Calculated properties

## In [I4/mmm], (001) surface, 6.9 Å film
DFT-PBE results
work function: 4.0 eV
experimental value: In (I4/mmm): work function 4.12 eV

## (100) NbAsP surface [C2/m], film thickness 15.8 Å
DFT-PBEsol results
work function: 3.7 eV

## (110) intermetallic RuNiAl$_{2}$ surface [P4/mmm], film thickness 4.2 Å
DFT-PBEsol results
work function: 4.9 eV

## Li2Sn5 [P4/mbm], (100) surface, 15.2 Å film
DFT-PBEsol results
work function: 3.8 eV

## (10$\bar{1}$0) hcp Pd surface, film thickness 11.8 Å
DFT-r2SCAN results
remark: doubtful
work function: 5.2 eV
experimental value: Pd (Fm-3m): work function 5.1 eV (clean surface in vacuum)

## lithium tungsten oxide Li$_{4}$WO$_{4}$ [I4/m], (101) surface, film thickness 11.6 Å
DFT-PBEsol results
work function: 2.9 eV

## (10$\bar{1}$1) intermetallic Pt$_{2}$Cu$_{3}$ surface [R$\bar{3}$m], film thickness 9.2 Å
DFT-PBE results
work function: 4.9 eV

## PdSi [P213], (001) surface, 7.3 Å film
DFT-PBEsol results
work function: 4.7 eV